Simulation summary

Crystal; Space group; System; Functional; Remark; Result; observed
orthorhombic TiNb₂MoSi₈; C222; -; r²SCAN; -; "a-axis length 8.349 Å; unit-cell edge length b 8.608 Å; lattice parameter c 4.727 Å"; -
rhombohedral InGaNAs; R3m; -; GGA-PBE; -; "a-axis length 3.811 Å; lattice parameter c 18.77 Å"; -
rhombohedral Ge₂SiN₄; R3m; In_Si (6-fold site), 1 out of 4; GGA-PBEsol; -; "a-axis length 5.789 Å; lattice parameter c 14.21 Å; ⟨dNN⟩ (dopant site, 6-fold coordination) 2.151 Å; relative change in volume per atom 4.603 %"; -
orthorhombic W₂MoSi₆; Fmmm; In_Si (next to 3 Mo, 5 Si and 2 W), 1 out of 18; r²SCAN; -; "a-axis length 4.566 Å; unit-cell edge length b 7.911 Å; lattice parameter c 13.71 Å; ⟨dNN⟩ (dopant site, 10-fold coordination) 2.704 Å; relative change in volume per atom 2.548 %"; -
body-centered tetragonal indium metal; -; -; r²SCAN; doubtful: the cell's symmetry or starting geometry may have kept it from a lower structure; "a-axis length 3.396 Å; lattice parameter c 4.570 Å"; a = 3.25, c = 4.95 Å (tetragonal)
rhombohedral NaAgClBr; R3m; -; GGA-PBE; -; "a-axis length 4.143 Å; lattice parameter c 19.69 Å"; -
hexagonal boron nitride; P-6m2; C_N (site 2 of 2), C doping level: 4.17%; rev-vdW-DF2; -; "a-axis length 2.519 Å; lattice parameter c 6.463 Å; ⟨dNN⟩ (dopant site, 3-fold coordination) 1.511 Å; relative change in volume per atom 0.480 %"; -
tetragonal KLaTi₂O₆; P4/mmm; -; GGA-PBEsol; -; "a-axis length 3.886 Å; lattice parameter c 7.805 Å"; -
rhombohedral magnesium germanium nitride; R3m; O_N (next to 1 Ge), 1 out of 32; GGA-PBE; -; "a-axis length 3.247 Å; lattice parameter c 16.29 Å; average distance from the dopant site to its nearest neighbor 1.855 Å; relative change in volume per atom 0.583 %"; -
trigonal Sc₂InN₃; P-3m1; C_N (next to 3 In and 3 Sc), 1 out of 12; GGA-PBEsol; -; "a-axis length 3.231 Å; lattice parameter c 7.806 Å; ⟨dNN⟩ (dopant site, 6-fold coordination) 2.275 Å; relative change in volume per atom 0.909 %"; -
ferroelectric lithium metatantalate; -; -; GGA-PBE; -; "a-axis length 5.193 Å; lattice parameter c 13.93 Å; crystal density 7.226 g/cm3; average distance from each atom to its closest neighbor 1.956 Å; shortest interatomic distance 1.929 Å"; a = 5.159, c = 13.745 Å (powder XRD), density = 7.45 g/cm³ (3m, single crystal)
GeBiSbTe4; R3m; -; rev-vdW-DF2; -; "a-axis length 4.322 Å; lattice parameter c 41.34 Å; crystal density 6.808 g/cm3; average distance from each atom to its closest neighbor 3.023 Å; mean layer spacing 13.78 Å"; -
Cd2Zn3S3Se2; R3m; -; LDA; -; "a-axis length 3.929 Å; lattice parameter c 48.95 Å; crystal density 5.139 g/cm3; average distance from each atom to its closest neighbor 2.365 Å; shortest interatomic distance 2.287 Å"; -
monoclinic HfZr₃C₂N₂; Cm; -; GGA-PBE; -; "a-axis length 10.88 Å; unit-cell edge length b 3.282 Å; lattice parameter c 5.682 Å; β angle of the conventional unit cell 100.0 °"; -
beta-titanium(III) bromide; P6₃/mcm; -; PBE+D3(BJ); -; "a-axis length 6.556 Å; lattice parameter c 5.886 Å"; a = 6.595, c = 6.095 Å (powder)
rhombohedral nickelous oxide; R-3m; Cu_Ni, 1 out of 14; GGA-PBEsol; -; "a-axis length 2.924 Å; lattice parameter c 7.105 Å; ⟨dNN⟩ (dopant site, 6-fold coordination) 2.119 Å; relative change in volume per atom 0.290 %"; -
CdI2-type hafnium(IV) selenide; -; Bi_Hf, 1 out of 9; PBE+D3(BJ); -; "a-axis length 3.766 Å; lattice parameter c 6.002 Å; ⟨dNN⟩ (dopant site, 6-fold coordination) 2.863 Å; relative change in volume per atom 1.502 %"; -
rhombohedral Zr₂CN; R-3m; Cl_N, 1 out of 7; GGA-PBEsol; -; "a-axis length 3.295 Å; lattice parameter c 16.17 Å; ⟨dNN⟩ (dopant site, 6-fold coordination) 2.516 Å; relative change in volume per atom 3.167 %"; -
trigonal Ga₂AlN₂As; P3m1; Mg_Al, 1 out of 4; GGA-PBEsol; -; "a-axis length 3.369 Å; lattice parameter c 8.737 Å; ⟨dNN⟩ (dopant site, 4-fold coordination) 2.123 Å; relative change in volume per atom 1.368 %"; -
Al2PAs; R3m; -; r²SCAN; -; "a-axis length 3.940 Å; lattice parameter c 19.31 Å; crystal density 3.067 g/cm3; average distance from each atom to its closest neighbor 2.392 Å; shortest interatomic distance 2.371 Å"; -
monoclinic GeSi₃O₈; C2/m; -; GGA-PBE; -; "a-axis length 8.575 Å; unit-cell edge length b 5.499 Å; lattice parameter c 4.299 Å"; -
orthorhombic WTi₃O₈; Cmmm; vanadium substitutional on Ti (site 1 of 2), 1 out of 6; GGA-PBE; -; "a-axis length 6.599 Å; unit-cell edge length b 6.702 Å; lattice parameter c 5.898 Å; ⟨dNN⟩ (dopant site, 6-fold coordination) 2.001 Å; relative change in volume per atom -0.449 %"; -
monoclinic Mo₂Pt₄NiSi₅; Pm; Sb_Si (site 5 of 5), 1 out of 10; r²SCAN; -; "a-axis length 5.503 Å; unit-cell edge length b 3.438 Å; lattice parameter c 9.521 Å; ⟨dNN⟩ (dopant site, 8-fold coordination) 2.704 Å; relative change in volume per atom 2.370 %"; -
tetragonal Cd₄ZnSe₅; I-4m2; P_Se (site 1 of 3), P doping level: 4%; r²SCAN; -; "a-axis length 4.240 Å; lattice parameter c 30.52 Å; ⟨dNN⟩ (dopant site, 4-fold coordination) 2.494 Å; relative change in volume per atom -0.555 %"; -
alpha-titanium aluminium carbide 312; -; Mo_Ti (3-fold site), Mo doping level: 5.56%; GGA-PBEsol; -; "a-axis length 3.052 Å; lattice parameter c 18.43 Å; ⟨dNN⟩ (dopant site, 3-fold coordination) 2.060 Å; relative change in volume per atom -0.475 %"; -
trigonal MgCdSe₂; P3m1; Sb_Cd, 1 out of 9; GGA-PBE; -; "a-axis length 4.339 Å; lattice parameter c 7.079 Å; ⟨dNN⟩ (dopant site, 4-fold coordination) 2.899 Å; relative change in volume per atom 1.785 %"; -
Ga4Te3S; P3m1; Fe substituting for Ga (site 1 of 4), under -2% of biaxial strain in the (0001) plane, 1 in 16; PBE+D3(BJ); -; "a-axis length 3.895 Å; lattice parameter c 16.46 Å; ⟨dNN⟩ (dopant site, 4-fold coordination) 2.518 Å; relative change in volume per atom -0.828 %"; -
monoclinic ScAlN₂; C2/m; C_N (next to 3 Al and 3 Sc), 1 out of 24; GGA-PBEsol; -; "a-axis length 10.06 Å; unit-cell edge length b 3.027 Å; lattice parameter c 5.259 Å; ⟨dNN⟩ (dopant site, 6-fold coordination) 2.148 Å; relative change in volume per atom 0.514 %"; -
monoclinic PtPdMg₂; C2/m; -; GGA-PBE; -; "a-axis length 8.551 Å; unit-cell edge length b 3.012 Å; lattice parameter c 5.272 Å; crystal density 8.736 g/cm3; average distance from each atom to its closest neighbor 2.723 Å; β angle of the conventional unit cell 101.4 °"; -
C49 zirconium disilicide; -; -; GGA-PBEsol; -; "a-axis length 3.676 Å; unit-cell edge length b 14.57 Å; lattice parameter c 3.658 Å; crystal density 4.995 g/cm3; average distance from each atom to its closest neighbor 2.567 Å; shortest interatomic distance 2.411 Å"; a = 3.698, b = 14.761, c = 3.665 Å (X-ray powder diffraction, on the paper's own axes), density = 4.88 g/cm³ (orthorhombic, theoretical density)
orthorhombic HfPtGe₂; Pmn2₁; -; GGA-PBE; -; "a-axis length 3.856 Å; unit-cell edge length b 5.853 Å; lattice parameter c 6.481 Å; crystal density 11.78 g/cm3; average distance from each atom to its closest neighbor 2.647 Å; shortest interatomic distance 2.606 Å"; -
hexagonal hafnium(III) nitride; P6₃mc; -; GGA-PBEsol; -; "a-axis length 3.456 Å; lattice parameter c 5.555 Å; crystal density 11.12 g/cm3; average distance from each atom to its closest neighbor 2.099 Å; shortest interatomic distance 2.099 Å"; HfN (Fm-3m): density = 14 g/cm³ (theoretical density)